Calculated properties

In$_{3}$AsSb$_{2}$(11-20) surface (P3m1), slab thickness = 6.8 Å by MACE-MPA-0 (machine-learned potential) → surface energy σ 0.4 J m-2
SnGeSi (P-3m1), $\mathrm{P_{Si}}$, 1-in-8 replacement by PET-OMAD-S (machine-learned potential) → substitution energy E$_{sub}$ 0.3 eV
Sn$_{8}$AuPd (C2), neutral $\mathrm{v_{Sn}}$ (site 1 of 2), 30-atom simulation cell by GGA-PBE → average outward relaxation of the first-neighbor shell around the defect 0.102 angstrom, largest displacement magnitude among host-lattice atoms 0.203 angstrom
Zn$_{2}$SiGeN$_{4}$ (Pc) by PBE+D3(BJ) (remark: doubtful: it includes the strain energy of another functional's geometry) → formation enthalpy -0.6 eV atom⁻¹
GaSb (I-4m2), (100) surface, 21.8 Å film by GGA-PBEsol (remark: doubtful) → surface energy σ 0.5 J m-2
C15 Al$_{2}$Ca, $\mathrm{Ge_{Al}}$, 1-in-16 replacement by LDA (VWN) → density of states N(E) averaged over approximately E$_{F}$ ± 0.4 eV 0.493 states/eV per atom
Al$_{2}$Sc$_{3}$N$_{5}$(100) surface (C2/m), slab thickness = 13.9 Å by HSE06+D3(BJ) → calculated bandgap 2.1 eV
Pb$_{3}$Se$_{2}$Te (P-3m1), $\mathrm{Bi_{Te}}$, -1.5% (0001) biaxial strain ({111} of the parent cubic lattice), 1 out of 4 replaced by SCAN → calculated highest occupied to lowest unoccupied eigenvalue gap 0.000 eV
Cu$_{3}$Ni$_{2}$(001) surface (C2/m), slab thickness = 7.9 Å by GGA-PBEsol → density of states N(E) averaged over approximately E$_{F}$ ± 0.2 eV 1.199 states/eV per atom
Ti$_{2}$ZrPb$_{3}$O$_{9}$ (P4mm), neutral $\mathrm{v_{Pb}}$ (site 3 of 3), 30-atom simulation cell by vdW-DF-cx (remark: doubtful: the moment doesn't fit the electron count, so bands are partly filled on this k-mesh) → total spin moment m$_{s}$ of the cell 0.956 μB, highest spin moment of any atom 0.141 μB
sulfur(11-20) surface (Pm-3m), slab thickness = 12.5 Å by GGA-PBEsol → surface energy σ 0.3 J m-2
VTiO$_{4}$ (I-4m2) by GGA-PBE → net spin moment 0.2 Bohr magnetons per atom
Zn$_{3}$V (Pm-3m) by r²SCAN → lattice parameter along the a axis 3.781 angstrom; vs measured: a = 3.848 Å (diffraction)
calcium diantimonide, (010)-oriented slab, approximately 9 Å thick, with Cd on the outermost Ca sites by GGA-PBE → work function φ 4.2 eV
RbLi2H3 (P-3m1), (11-20) surface, 5.0 Å film by GGA-PBE (remark: doubtful: the cells may differ in a second way, such as a distortion that only some of them made, so their differences needn't come from the stated change) → calculated bandgap 2.7 eV
As4S3Se3 (Cm), sheet, 1 layer by PBE0@PBE → calculated E$_{g}$^dir 2.410 eV
GaInSb$_{2}$ (P3m1) by PET-MAD-S 1.6 (machine-learned potential) (remark: without LO-TO splitting) → highest Γ-point phonon frequency 204 cm^-1
B20 cobalt monosilicide (P2$_{1}$3) by GGA-PBEsol → formation enthalpy -0.7 eV atom⁻¹; vs measured: formation enthalpy -100.4 kJ/mol (298 K)
ZnMg$_{2}$Si$_{3}$N$_{6}$(010) surface (Cm), slab thickness = 4.6 Å by GGA-PBE → E$_{vac}$ − E$_{CBM}$ 3.9 eV
AlSc$_{3}$Ga$_{4}$P$_{8}$ (Fmm2) by PET-MAD-S 1.6 (machine-learned potential) → bulk modulus B$_{0}$ 75 GPa
Fe2Co (Fmmm), (010) surface, 6.0 Å film by AM05 → density of states N(E) averaged over approximately E$_{F}$ ± 0.2 eV 0.889 states/eV per atom, degree of spin polarisation around E$_{F}$ -52.63 %, highest spin moment of any atom 2.685 μB
SnPbO$_{2}$(11-20) surface (R3m), slab thickness = 5.7 Å by GGA-PBE → IP 4.3 eV
WTaS4 (P-6m2), neutral Ta vacancy, 24-atom cell, from the pure elements by r²SCAN (remark: doubtful: it includes the strain energy of another functional's geometry) → formation energy E$_{f}$ 5.6 eV
Sn2GeTe6, sheet by r2SCAN+D3(BJ) → density of states N(E) averaged over approximately E$_{F}$ ± 0.4 eV 0.483 states/eV per atom
silver iodide (I-4m2), $\mathrm{Te_{I}}$, +3% (001) epitaxial strain, dopant fraction 1/16 by HSE (remark: doubtful) → total spin moment m$_{s}$ of the cell 1 μB
hafnium titanate(010) surface (P2$_{1}$2$_{1}$2), slab thickness = 10.1 Å by MACE-MPA-0 (machine-learned potential) → surface energy σ 1.0 J m-2
BiSbSeTe2 (R3m), sheet, 3 layers by LDA (remark: doubtful) → E$_{vac}$ − E$_{CBM}$ 4.4 eV
Zr$_{4}$HfN$_{5}$(010) surface (Immm), slab thickness = 9.1 Å by GGA-PBEsol → calculated bandgap 0.0 eV
Zr$_{2}$CSn MAX phase, $\mathrm{Si_{C}}$, 1-in-8 replacement by r2SCAN+rVV10 (remark: doubtful: it includes the strain energy of another functional's geometry) → substitution energy E$_{sub}$ 2.3 eV
Zn$_{4}$CdSTe$_{4}$ (Imm2) by PET-MAD-S 1.6 (machine-learned potential) → lowest zone-center optical phonon frequency (negative if imaginary) 43.26 cm^-1
pentatantalum trisilicide (Fmmm), $\mathrm{Ge_{Si}}$ (10-fold site), 1-in-12 replacement by SevenNet-0 (machine-learned potential) → substitution energy E$_{sub}$ 0.5 eV
CuNi(11-20) surface (P-6m2), slab thickness = 6.2 Å by SevenNet-0 (machine-learned potential) → surface energy σ 1.7 J m-2